First-principles data

Within rSCAN, parascandolaite (potassium trifluoromagnesate) is found to have a volume of 12.5 Å3/atom. In experiments on it, the volume is 12.70 Å³/atom (diffraction). Within LDA, CrRh2Pb (I4/mmm) is found to have a magnetic moment per atom of 0.00 μB/atom. Within HSE06, KNaMgCdBi2 (Pmm2) is found to have a computed E_gap of 0.18 eV. RuGaCl6 (R-3) (+3% equibiaxial strain in (0001)) was studied in r2SCAN, where its volume equals 21.7 Å3/atom. V2AgO6 (P-1) was studied in LDA (remark: doubtful: it includes the strain energy of another functional's geometry), where its formation energy per atom equals -2.11 eV/atom. TaRh5 (Cmmm) (+0.5% equibiaxial strain in (010)) was studied in r2SCAN, where its mean density of states in a window of roughly ±0.2 eV centred on EF equals 0.746 states/eV per atom, its energy relative to the unstrained structure equals 0.962 meV atom⁻¹ and its average in-plane stress (tensile positive) equals 2.120 GPa. Within MACE-MPA-0 (machine-learned potential), CrRu2Ir6 (C2/m) (+1.6% equibiaxial strain in (001)) is found to have an energy relative to the unstrained structure of 15.88 meV atom⁻¹ and an average in-plane stress (tensile positive) of 10.81 GPa. Within MACE-MPA-0 (machine-learned potential), MnCoBi3 (Cmmm) is found to have a bulk modulus K of 44 GPa.